{"formula": "SnS0.625Te0.375", "sg": "Pnma", "case": "random alloy", "xc": "r2SCAN+rVV10", "cell volume per atom [Å³/atom]": 27.8}
{"formula": "pilsenite (Bi4Te3)", "sg": "R-3m", "xc": "r2SCAN+rVV10", "cell volume per atom [Å³/atom]": 34.6, "experiment": "volume 34.22 Å³/atom (diffraction)"}